HSE06 predicts that Pb2SiS4 (P21/c) has an ε∞ of 6.52, an index of refraction (n) of 2.55, a birefringence of 0.171, a sub-bandgap reflectance of 0.191 and an electronic part of the polarisability (αel) of 28.0 Å³ per formula unit.
HSE06 gives thallium chromium sulfide (TlCrS2) (R3m) an ε∞ of 9.90, an index of refraction (n) of 3.15, a birefringence of 0.134, a sub-bandgap reflectance of 0.268 and an electronic part of the polarisability (αel) of 14.8 Å³ per formula unit.
r2SCAN and r2SCAN+rVV10 gives AgAlSnTe4 (I-4) an ε∞ of 9.63, an ε_ion of 2.31, an index of refraction (n) of 3.10, a birefringence of 0.036, a sub-bandgap reflectance of 0.263 and an electronic part of the polarisability (αel) of 40.9 Å³ per formula unit.
r2SCAN and HSE06 gives sodium lithium ytterbium fluoride (NaLiYb2F8) (Cmcm) an ε∞ of 2.18, an ε_ion of 9.73, an index of refraction (n) of 1.48, a birefringence of 0.005, a sub-bandgap reflectance of 0.037 and an electronic part of the polarisability (αel) of 9.90 Å³ per formula unit.
r2SCAN gives double perovskite Sr2AlTaO6 an ε∞ of 4.02, an ε_ion of 19.3, an index of refraction (n) of 2.00, a birefringence of 0.000, a sub-bandgap reflectance of 0.112 and an electronic part of the polarisability (αel) of 14.1 Å³ per formula unit.
HSE06 gives chromium titanium fluoride (CrTiF5) (C2/m) an ε∞ of 2.29, an index of refraction (n) of 1.51, a birefringence of 0.052, a sub-bandgap reflectance of 0.042 and an electronic part of the polarisability (αel) of 7.25 Å³ per formula unit.
r2SCAN predicts that HoP5 (P21/m) has an ε∞ of 11.6, an ε_ion of 1.94, an index of refraction (n) of 3.41, a birefringence of 0.185, a sub-bandgap reflectance of 0.299 and an electronic part of the polarisability (αel) of 22.5 Å³ per formula unit.
HSE06 predicts that feldspar-type SrGa2Si2O8 has an ε∞ of 2.59, an index of refraction (n) of 1.61, a birefringence of 0.016, a sub-bandgap reflectance of 0.054 and an electronic part of the polarisability (αel) of 15.1 Å³ per formula unit.
r2SCAN predicts that magnesium chromium nitride (Mg3CrN4) (Pmn21) has an ε∞ of 5.43, an ε_ion of 5.53, an index of refraction (n) of 2.33, a birefringence of 0.088, a sub-bandgap reflectance of 0.160 and an electronic part of the polarisability (αel) of 13.6 Å³ per formula unit.
HSE06 predicts that Sr2GaVO6 (Fm-3m) has an ε∞ of 5.10, an index of refraction (n) of 2.26, a birefringence of 0.000, a sub-bandgap reflectance of 0.149 and an electronic part of the polarisability (αel) of 15.7 Å³ per formula unit.
r2SCAN and HSE06 predicts that CuRuF7 (Imma) has an ε∞ of 2.45, an ε_ion of 2.40, an index of refraction (n) of 1.56, a birefringence of 0.050, a sub-bandgap reflectance of 0.048 and an electronic part of the polarisability (αel) of 10.3 Å³ per formula unit.
HSE06 gives monoclinic LaTaO4 (P21/c) an ε∞ of 4.40, an index of refraction (n) of 2.10, a birefringence of 0.043, a sub-bandgap reflectance of 0.125 and an electronic part of the polarisability (αel) of 10.4 Å³ per formula unit. When it is measured, the electronic permittivity is 4.63 (monoclinic P21/c, ceramic, 300 K, infrared reflectivity fit).
r2SCAN+rVV10 and HSE06 gives C4H10Cl2FeN2 (C2/c) an ε∞ of 2.67, an ε_ion of 1.38, an index of refraction (n) of 1.63, a birefringence of 0.063, a sub-bandgap reflectance of 0.058 and an electronic part of the polarisability (αel) of 16.3 Å³ per formula unit.
HSE06 gives PbB2O3F2 (P31m) an ε∞ of 3.14, an index of refraction (n) of 1.77, a birefringence of 0.005, a sub-bandgap reflectance of 0.078 and an electronic part of the polarisability (αel) of 8.33 Å³ per formula unit.
r2SCAN predicts that SrCaMo2O8 (I-4m2) has an ε∞ of 3.11, an ε_ion of 4.90, an index of refraction (n) of 1.76, a birefringence of 0.090, a sub-bandgap reflectance of 0.076 and an electronic part of the polarisability (αel) of 18.8 Å³ per formula unit.
HSE06 gives Al5As3Se3 (Pmm2) an ε∞ of 6.56, an index of refraction (n) of 2.56, a birefringence of 0.028, a sub-bandgap reflectance of 0.192 and an electronic part of the polarisability (αel) of 41.1 Å³ per formula unit.